Calculated properties

Co1 Y2 Zn1 (space group P4/mmm, tetragonal), neutral antisite cobalt on the zinc sublattice (Co_{Zn}), 32-site supercell
functional: GGA-PBEsol
D(E) averaged from about 0.4 eV below to about 0.4 eV above E_F: 0.756 states/eV per atom
spin polarisation in the vicinity of the Fermi level: -5.62 %
total spin magnetic moment of the cell: 3.685 Bohr magnetons
largest single-site spin moment (m_max): 0.733 Bohr magnetons

Ca1 Cd1 H1 P1 (space group P6_3mc, hexagonal), neutral vacancy on the cadmium sublattice (V_{Cd}), 32-atom cell, chemical potentials of the pure elements
functional: PBEsol+D3
remark: doubtful: it includes the strain energy of another functional's geometry
formation energy: 3.32 eV

scandium sesquiselenide (space group Fddd, orthorhombic), (001) slab, 17.1 Å slab
functional: PET-MAD-S 1.6 (machine-learned potential)
E_surf: 0.51 J/m2

Mg5Rh4Pt (space group P4/mmm)
functional: PET-MAD-S 1.6 (machine-learned potential)
Voigt–Reuss–Hill shear modulus: 67.34 GPa
aggregate Young's modulus Y (VRH): 168.9 GPa
elastic tensor component C11: 181.3 GPa
elastic tensor component C12: 82.20 GPa
elastic tensor component C13: 77.99 GPa
elastic tensor component C33: 190.3 GPa

Pt1 Sb1 Se1 (space group Pmn2_1, orthorhombic), (010) slab, 15.5 Å slab
functional: r²SCAN+SOC
D(E) averaged from about 0.2 eV below to about 0.2 eV above E_F: 0.488 states/eV per atom

ordered ZrW0.5Mo0.5S4 (space group Pm, monoclinic), neutral vacancy on the sulfur sublattice (V_{S}) (site 2 of 8), 24-site supercell
functional: r²SCAN+D3(BJ)
D(E) averaged from about 0.4 eV below to about 0.4 eV above E_F: 0.442 states/eV per atom

C8 Ta7 V1 (space group P-1, triclinic), substitutional nitrogen on the carbon site (N_{C}) (site 4 of 4), sublattice concentration 1/16
functional: GGA-PBEsol
D(E) averaged from about 0.4 eV below to about 0.4 eV above E_F: 0.336 states/eV per atom

Co2 Ni1 Rb2 S4 (space group Fmmm, orthorhombic), (110) slab, 4.9 Å slab
functional: vdW-DF2
electron affinity: 3.12 eV

Cu1 Ni2 (space group C2/c, monoclinic)
functional: WC
magnetic moment per atom: 0.31 μB/atom

zirconium disilicide (space group C2/c, monoclinic), substitutional antimony on the silicon site (Sb_{Si}) (next to 2 Si and 6 Zr), sublattice concentration 1/20
functional: r²SCAN
lattice constant a: 3.718 Å
b: 14.97 Å
unit-cell edge length c: 3.689 Å
⟨d⟩ from the doped site to its 8 NNs: 2.841 Å
relative change in mean atomic volume: 2.152 %

double perovskite strontium yttrium tantalate, substitutional vanadium on the tantalum site, sublattice concentration 1/4
functional: PBE0
computed widest band gap in the vicinity of the Fermi level: 4.357 eV
computed gap between the highest occupied and lowest unoccupied levels: 4.357 eV
observed: undoped Sr2YTaO6 (P21/c): band gap 4.7 eV (powder, diffuse reflectance)

ScAgGe (space group P-6m2), (11-20) surface, 8.6 Å film
functional: vdW-DF-cx
D(E) averaged from about 0.2 eV below to about 0.2 eV above E_F: 0.574 states/eV per atom